PBEsol predicts that GaAlSb₂ (space group R3m) ((0001) plane strained biaxially by -2.4%) has an energy difference ΔE with respect to the unstrained lattice of 12.92 meV/atom and a ⟨σ∥⟩ (tension positive) of -3.036 GPa.

PBEsol gives Li₆PBi (space group P6̄m2) ((0001) plane strained biaxially by +1.5%) a cell volume per atom of 18 Å³/atom.

PBE gives GeZnO₂ (space group R3̄m) a harmonic mean of the directional hole effective masses of 0.635 m_0.

PBEsol predicts that cubic SrRuO₃ (space group Pm3̄m) (remark: not the ground state) has a net magnetic moment μ of 0.3 μ_B/atom. Experiment gives SrRuO3 (orthorhombic perovskite, Pnma) a saturation moment per atom of 0.32 μB (single crystal, magnetization).

PBEsol gives NaNiO₂ (space group P2₁/c) ((001) plane strained biaxially by +3%) a lattice parameter along the a axis of 5.565 Å, a unit cell dimension b of 3.096 Å, a unit-cell edge length c of 4.955 Å, a mass density of 4.653 g/cm³, an average nearest-neighbor distance of 1.998 Å and a shortest bond length from Na to its first coordination sphere of 2.292 Å. Experimentally, unstrained NaNiO2 (monoclinic low-temperature form, C2/m) has a density of 4.72 g/cm³.

PBEsol gives GeTi₃O₈ (space group P3) a cell volume per atom of 23 Å³/atom.

rSCAN gives Ga₂NAs (space group R3m) (remark: doubtful: it includes the strain energy of another functional's geometry) an energy per atom referenced to the Pmn21 structure of 155.8 meV/atom.

MACE-MPA-0 (machine-learned potential) gives MgCrF₄ (space group Cmmm) (remark: without LO-TO splitting) a highest optical phonon frequency at Γ of 473 cm^-1.

PBEsol gives rock-salt InN (space group Fm3̄m) a bulk elastic modulus of 179 GPa. In experiments on it, the bulk modulus is 170 GPa (rocksalt).

PBE+U predicts that TiMn₃Ag₂O₈ (space group Cmc2₁) has a largest atomic spin magnetic moment of 3.940 μB.

PET-OMat-S (machine-learned potential) gives FeCo2S4 (space group C2/m) a cell volume per atom of 14 Å³/atom.

PBE gives Hf₄ZrC₄O (space group R3m) an enthalpy of formation of -1.3 eV atom⁻¹.

PBE gives CuZn (space group Pm3̄m) (cell parameters taken from AgZn) an electronic density of states near the Fermi level (within about 0.2 eV) of 0.287 states/eV per atom and a Fermi-surface average of vF of 13.10 10⁵ m/s.

PBEsol gives W₂TiTaO₈ (space group Cm) (cell parameters taken from W₂TiVO₈) (remark: doubtful: it relaxed to a cell whose proportions differ from the given one's by over 8%) an electronic density of states near the Fermi level (within about 0.4 eV) of 0.172 states/eV per atom.

r2SCAN+rVV10 predicts that Sb3B5N8 (space group P3m1) has an electronic density of states near the Fermi level (within about 0.4 eV) of 0.068 states/eV per atom.

PBE predicts that PdN₂ (space group I4₁/amd) has an enthalpy of formation of 1.8 eV atom⁻¹.